formula  space group  case  method  mean atomic volume [Å3/atom]  experimental value
sodium dichromate  C2/m  treated as non-magnetic  r²SCAN  14.6  Na2Cr2O7 (P-1): volume 14.51 Å³/atom (diffraction)
Na<sub>2</sub>BiAuCl<sub>6</sub>  R3  -  r²SCAN  26.9  -